First-principles data

Formula  Symmetry  Case  Functional  Remark  Result  experiment
tetragonal WSeO6  P4/mmm, #123  -  GGA-PBE  doubtful: it includes the strain energy of another functional's geometry  formation energy -0.9 eV atom⁻¹  -
ScLaO3  C2/c  -  GGA-PBEsol  -  formation energy -3.6 eV atom⁻¹  -
orthorhombic ordered MgS0.5Se0.25Te0.25  Imma, #74  Imma order with 46% unlike pairs  GGA-PBE  -  formation energy -1.2 eV atom⁻¹  -
monoclinic Pt3PdSi4  Pm, #6  -  PET-OMAD-S (machine-learned potential)  -  B0 179 GPa  -
rhombohedral ordered Mg0.5Cd0.5Te  R3m, #160  -3% biaxial strain in the (0001) plane, other dimensions held  GGA-PBEsol  -  average nearest-neighbour interatomic distance 2.738 Å; shortest Te nearest-neighbour distance 2.727 Å; maximum first-shell Te–neighbour separation r_max 2.764 Å  -
hexagonal AlCo3  P-6m2, #187  -  r²SCAN  doubtful: it includes the strain energy of another functional's geometry  formation energy -0.1 eV atom⁻¹  -
tetragonal ordered W0.75Mo0.25O3  P4, #75  -2% biaxial strain in the (001) plane  GGA-PBEsol  -  E_strain 6.150 meV/atom; mean in-plane normal stress in the tension-positive convention -3.502 GPa  -
orthorhombic GeWO5  Amm2, #38  -  GGA-PBE  -  near-Fermi-level density of states (DOS, window half-width ≈ 0.2 eV) 0.123 states/eV per atom  -
BePS3  -  two-dimensional (2D) nanosheet  GGA-PBE  -  ionization potential (IP) 6.0 eV  -
orthorhombic YZr2Ni3Al3  Ima2, #46  -  PET-OMat-S (machine-learned potential)  -  formation energy -0.6 eV atom⁻¹  -
tetragonal CaSrAl7Ge  P4mm, #99  -  PET-OMat-S (machine-learned potential)  -  elastic stiffness c44 11.58 GPa  -
tetragonal ordered Mg0.5Zn0.5O  P4/mmm, #123  +2% biaxial strain in the (001) plane  GGA-PBE  -  volume 10 Å3/atom  -
triclinic PtSn3P2  P1, #1  -2.4% biaxial strain in the (001) plane  GGA-PBEsol  -  volume 22 Å3/atom  -
rhombohedral ordered Mg0.5Hg0.5S  R3m, #160  -  GLLB-SC  -  CBM effective mass 0.16 m_0  -
Al2AsP  R-3m  -  GGA-PBE  -  formation energy -0.3 eV atom⁻¹  -
tetragonal BiCuTeO  P4/nmm, #129  -  PET-MAD-S 1.6 (machine-learned potential)  -  volume 20 Å3/atom  -
tetragonal Sr2ZrRuO6  I4/m, #87  at 3 GPa  r²SCAN  -  total magnetic moment per atom 0.2 Bohr magnetons per atom  -
tetragonal Pb2FeNbO6  P4/mmm, #123  -0.5% biaxial strain in the (100) plane  SevenNet-0 (machine-learned potential)  -  volume 13 Å3/atom  -
rhombohedral ordered Ge2Sn0.5Si0.5N4  R3m, #160  -1% biaxial strain in the (0001) plane  GGA-PBEsol  -  CBM effective mass 0.40 m_0  -
Cs3As  P63/mmc  -  r²SCAN  doubtful  near-Fermi-level density of states (DOS, window half-width ≈ 0.2 eV) 0.165 states/eV per atom  -
monoclinic Rb2AuCuO2  C2/m, #12  -  SevenNet-0 (machine-learned potential)  -  volume 26 Å3/atom  -
monoclinic Cs2LiFe3F12  C2/m, #12  -  PBE+U  -  total magnetic moment per atom 0.3 Bohr magnetons per atom  -
fluorite-type CoSi2  -  -1.5% biaxial strain in the (001) plane  GGA-PBE  -  volume 13 Å3/atom  unstrained CoSi2 (Fm-3m): volume 12.87 Å³/atom (diffraction)
ferroelectric LiNbO3  -  +1% uniaxial strain along [11-20]  PET-MAD-S 1.6+D3(BJ) (machine-learned potential)  -  volume 10 Å3/atom  unstrained LiNbO3 (R3c): volume 10.63 Å³/atom (293 K, diffraction)